Calculated properties

With r2SCAN meta-GGA, we obtain for Lu substituting for La in LaY3O6 (R3) (1 in 4) a lattice constant a of 5.860 Å, a lattice constant c of 15.12 Å, a mean distance from the doped site to its 6 nearest neighbours of 2.284 Å and a change in volume per atom of -1.442 %.

With HSE06 hybrid DFT, we obtain for the (10-10) surface plane of Ca3CuIn3Si2 (P-62m) (slab thickness = 12.5 Å) a calculated band gap of 0.00 eV.

Calculations on U2N2Te (I4/mmm) with DFT-LDA yield a formation energy of -1.38 eV/atom.

With HISS, we obtain for a neutral zirconium-on-tin antisite defect (Zr(Sn)) in Zr6MnSn2 (P-62m) (cell size N_atoms = 27) a density of states within about 0.4 eV of the Fermi level of 0.783 states/eV per atom.

In the lab, LiGaS2 (Pna21) shows a volume of 19.90 Å³/atom (diffraction). Calculations on LiGaS2 (lithium gallium disulfide) (I-42d) with r2SCAN meta-GGA yield a volume of 20.2 Å³/atom.

Calculations on La2Ir2Al3 (C2/m) with vdW-DF3-opt1 yield a formation energy of -0.79 eV/atom.

With HSE06 hybrid DFT, we obtain for the (1 1 1) surface plane of Cs2UBr6 (dicesium uranium hexabromide) (Fm-3m) (slab thickness = 19.1 Å) an electron affinity of 3.18 eV.

Calculations on Co substituting for V in Nb4VC2N3 (P3m1) (1 in 4) with DFT-LDA (remark: doubtful: it includes the strain energy of another functional's geometry) yield a substitution energy of 2.37 eV.

With r2SCAN meta-GGA, we obtain for an aluminum dopant on a nickel site (Al(Ni)) in CrB-type nickel monoboride (1 out of 12) a density of states within about 0.4 eV of the Fermi level of 0.364 states/eV per atom.

Calculations on a gold dopant on a mercury site (Au(Hg)) in Hg3AsS4Br (P6_3mc) (1 out of 12) with DFT (PBEsol) (remark: doubtful) yield a substitution energy of 1.30 eV.

With r2SCAN meta-GGA, we obtain for Mg substituting for Al (site 4 of 6) in GaAl3N3P (Cm) (1 in 18) a density of states within about 0.4 eV of the Fermi level of 0.042 states/eV per atom.

With r2SCAN meta-GGA, we obtain for MgGa2HfO6 (R3) a mean electron effective mass of 0.38 m_e.